Crystal; Symmetry; Case; expt.; Theory; Remark; Result
trigonal AuNbTi; P-3m1, no. 164; -; -; LDA; -; density of states within about 0.2 eV of the Fermi level 0.730 states/eV per atom
Sr2CaMgO4; I-4m2; -; -; LDA; doubtful: it includes the strain energy of another functional's geometry; energy of mixing from SrCaO2 and SrMgO2 in the I41/amd structure 24.97 meV/atom
triclinic GaAlIn4P4Sb2; P1, no. 1; -; -; MACE-MPA-0 (machine-learned potential); -; bulk modulus 61 GPa
tetragonal AlSr2BaO; P4/mmm, no. 123; -; -; SOGGA; -; energy of formation -1.1 eV/atom
kesterite SnZnAg2Te4; -; -; -; SOGGA; doubtful: the gap is so narrow that the bands may be crossed or inverted; calculated smallest direct gap 0.043 eV
orthorhombic GaY3O6; Cmc2_1, no. 36; at 12 GPa; GaY3O6 (Cmc21) at ambient pressure: band gap = 5.49 eV (powder, UV-visible absorption); PBEsol; -; calculated smallest direct gap 4.121 eV
monoclinic Ag6AsPS8; Pm, no. 6; -; -; r2SCAN; -; energy of formation -0.2 eV/atom
triclinic Nb2CuS5O; P1, no. 1; -; -; r2SCAN; -; mean distance from S to its 2 nearest neighbours 2.333 Å
orthorhombic Sn2RuCo3Mn2; Fmmm, no. 69; -; -; PBEsol; -; energy of formation 0.0 eV/atom
rhombohedral ZrMgN2; R-3m, no. 166; -3% biaxial strain in the (0001) plane; -; PBEsol; -; calculated band gap 0.7 eV
tetragonal ZnKSb; P4/nmm, no. 129; -; -; LDA; without LO-TO splitting; top optical phonon 182 cm-1
cinnabar-type mercuric oxide; -; -; a = 3.577, c = 8.681 Å (trigonal); r2SCAN+D3(BJ); doubtful: two programs disagree under rev-vdW-DF2; "lattice constant a 3.585 Å; lattice constant c 8.745 Å; mean distance to the nearest neighbour 2.063 Å; shortest distance from Hg to another atom 2.063 Å"
Sc2HfN2; Immm; -; -; HSE06; -; volume 14 Å³/atom
hexagonal ordered Si0.5Ge0.5; P6_3mc, no. 186; -; -; PBEsol; -; calculated smallest direct gap 0.611 eV
CdN6; C2; -1.2% uniaxial strain along [100]; -; r2SCAN; -; "longest distance from N to its first shell of neighbours 1.201 Å; mean transverse strain 0.222 %"
hexagonal Ru3W; P6_3/mmc, no. 194; -; -; PBEsol; -; volume 14 Å³/atom